Within B3LYP, tolbachite (CuCl2) (C2/m) (remark: it relaxed far from the starting structure) is found to have a Cu spin moment of 0.60 Bohr magnetons. When CuCl2 (C2/m) is measured, the ordered moment is 0.5 μB (for Cu, at 2 K, by neutron diffraction, on a powder).
Within r2SCAN0, rhombohedral Bi2Te3 (#166) is found to have a ΔHf of -0.26 eV per atom. In the lab, it shows a formation enthalpy of -77.4 kJ/mol (298 K).
Within B3LYP, fergusonite NbSmO4 is found to have a high-frequency dielectric constant of 4.05.
hcp Cd (#194) was studied in vdW-DF3-opt2, Reuss's bound, as under hydrostatic pressure, where its compression modulus equals 44 GPa. Measurements on Cd (P63/mmc) find a bulk modulus of 46.7 GPa (hcp).
double perovskite WNiBa2O6 was studied in BEEF-vdW (remark: in its own antiferromagnetic order), where its magnetization M equals 0.00 μB/atom.
1T-TiSe2 was studied in HSE06+D3, Reuss's bound, as under hydrostatic pressure, where its compression modulus equals 43 GPa.
Within PBE+D3, Cd2SrSb2 (#164) is found to have a ΔHf of -0.49 eV per atom.
Within r2SCAN+rVV10, Ru4LaP12 (#204) is found to have a compression modulus of 178 GPa. In experiments on Ru4LaP12 (Im-3), the bulk modulus is 172 GPa (filled skutterudite).
isoferroplatinum (Pt3Fe) was studied in LAK, where its ΔHf equals -0.32 eV per atom. When it is measured, the formation enthalpy is -82.6 kJ/mol, or -0.214 eV per atom (give or take 0.024).
Within HSE06+D3, tetragonal Nb5Ge3 is found to have a magnetization M of 0.00 μB/atom.
Cd2EuP2 (#164) was studied in B3LYP, where its Eu spin moment equals 6.91 Bohr magnetons.
Within BLYP, Th3Si2 (P4/mbm) is found to have a cell volume per atom of 27.1 Å^3/atom. In experiments on Th3Si2 (P4/mbm), the volume is 25.50 Å³/atom (diffraction).
Within r2SCAN0, BiSbTeSe2 (#160) is found to have a unit-cell parameter a of 4.169 Å and a unit-cell parameter c of 30.523 Å. Experimentally, it has a = 4.16, c = 29.41 Å (powder XRD of crushed crystals).
Within LDA, hexagonal AlCe3 is found to have a magnetization M of 0.00 μB/atom.
alpha-Fe2O3 was studied in RPBE, where its ΔHf equals -1.16 eV per atom. As measured, it has a formation enthalpy of -822.54 kJ/mol (hematite, 298 K).
Within r2SCAN, inverse Heusler Fe2CoSi (F-43m) is found to have a cell volume per atom of 10.8 Å^3/atom.